Calculated properties

PBEsol gives Br$_3$CsPb (Amm2) (+1.2% uniaxial strain along [010]) a hole mass (harmonic mean over directions) of 0.204 m_e, an energy relative to the unstrained cell of 0.469 meV/atom and a uniaxial stress, positive in tension of 0.349 GPa. As measured, unstrained Br3CsPb (Pnma) has a hole mass of 0.26 m_e (angle-resolved photoelectron spectroscopy).